Computed values

GaInS2 (space group R-3m) / DFT-PBEsol / ΔHf: -0.45 eV/atom
LaPdGa2 (space group Cmcm) / DFT-r2SCAN / ΔHf: -0.86 eV/atom
Cl1 H1 S1 Sn1 (space group R3m, rhombohedral) / rVV10 / ΔHf: -0.06 eV/atom
Ag1 Cu4 In3 (space group P3m1, trigonal) / DFT-r2SCAN / ΔHf: 0.22 eV/atom
Au1 Cd2 In1 Se4 (space group Cm, monoclinic) / PET-MAD-S 1.6 (machine-learned potential) / ΔHf: -0.56 eV/atom
GeS2 (space group P41212) / DFT-PBEsol / ΔHf: -0.28 eV/atom [measured: GeS2 (P21/c): formation enthalpy -125 kJ/mol (at 298 K, by fluorine bomb calorimetry)]
Bi1 Cu3 In2 (space group Amm2, orthorhombic) / r2SCAN+D4 (remark: doubtful: it includes the strain energy of another functional's geometry) / ΔHf: 0.18 eV/atom
L12 PtNi₃, spins ferromagnetic / DFT-HSE06 (remark: doubtful: it includes the strain energy of another functional's geometry) / ΔHf: -0.19 eV/atom
Rh5Ag3 (space group Pmm2) / DFT-PBEsol / ΔHf: 0.28 eV/atom
Au2 P1 Se1 (space group R3̄m, rhombohedral) / DFT-HSE06 / ΔHf: 0.24 eV/atom
Cs2CaSnO4 (space group P2/m) / DFT-PBEsol / ΔHf: -1.91 eV/atom
K2CuAgHf2Te6 (space group Amm2) / rev-vdW-DF2 / ΔHf: -0.73 eV/atom
C2 Se1 Sn1 Ti4 (space group P6̄m2, hexagonal) / RPA@r2SCAN / ΔHf: -0.97 eV/atom
Cu1 Ga1 O6 Si2 (space group R3, rhombohedral) / SevenNet-l3i5 (machine-learned potential) / ΔHf: -1.95 eV/atom
As1 In2 O8 V1 (space group I4̄, tetragonal) / DFT-PBEsol / ΔHf: -1.77 eV/atom
Al2 Ni1 Ru2 (space group I4mm, tetragonal) / DFT-PBEsol / ΔHf: -0.41 eV/atom
Al4 Ir4 Mn2 Ni1 Pt1 Ti4 (space group I4̄2m, tetragonal) / DFT-HSE06 (remark: doubtful: it includes the strain energy of another functional's geometry) / ΔHf: -0.84 eV/atom
C1 Ge1 Sn1 (space group P3̄m1, trigonal) / SevenNet-l3i5 (machine-learned potential) (remark: doubtful: it includes the strain energy of another functional's geometry) / ΔHf: 0.61 eV/atom
Li2SnGeO4 (space group Cm) / DFT-HSE06 (remark: doubtful: it includes the strain energy of another functional's geometry) / ΔHf: -1.79 eV/atom
VCo2Ge (space group Fm-3m) / DFT-HSE06 / ΔHf: -0.34 eV/atom
Ga7AlAs2Sb6 (space group Pm) / DFT-PBEsol / ΔHf: -0.15 eV/atom
ordered Ta₁.₅Nb₀.₅WCo (space group Pmm2, orthorhombic) / DFT (LDA) (remark: doubtful: it includes the strain energy of another functional's geometry) / ΔHf: -0.08 eV/atom
In2 Mg3 Pt2 (space group R3̄m, rhombohedral) / PET-OMat-S (machine-learned potential) / ΔHf: -0.57 eV/atom
Gd2 La1 O1 Sn1 (space group P4/mmm, tetragonal) / DFT-r2SCAN (remark: not the ground state) / ΔHf: -1.59 eV/atom
Ag1 Cu1 Na2 Te2 (space group P6̄m2, hexagonal) / mBEEF / ΔHf: -0.59 eV/atom
C2CuN2Se2 (space group C2/m) / r2SCAN+D3(BJ) / ΔHf: 0.44 eV/atom
HfIr2Cu (space group P4/mmm) / DFT-HSE06 (remark: doubtful: it includes the strain energy of another functional's geometry) / ΔHf: -0.70 eV/atom
Al7 As8 Sb1 (space group Pmm2, orthorhombic) / PBEsol+D3(BJ) (remark: doubtful: it includes the strain energy of another functional's geometry) / ΔHf: -0.20 eV/atom
Co5Ni3Cu2 (space group Amm2) / DFT-PBEsol / ΔHf: 0.07 eV/atom
Hg1 S4 Sn1 Tl2 (space group C2, monoclinic) / DFT (LDA) (remark: doubtful: it includes the strain energy of another functional's geometry) / ΔHf: -0.35 eV/atom
Al3 Bi1 Ga1 P3 (space group R3m, rhombohedral) / MACE-MPA-0 (machine-learned potential) / ΔHf: -0.30 eV/atom
In4GaAsSb4 (space group Imm2) / DFT-r2SCAN / ΔHf: -0.25 eV/atom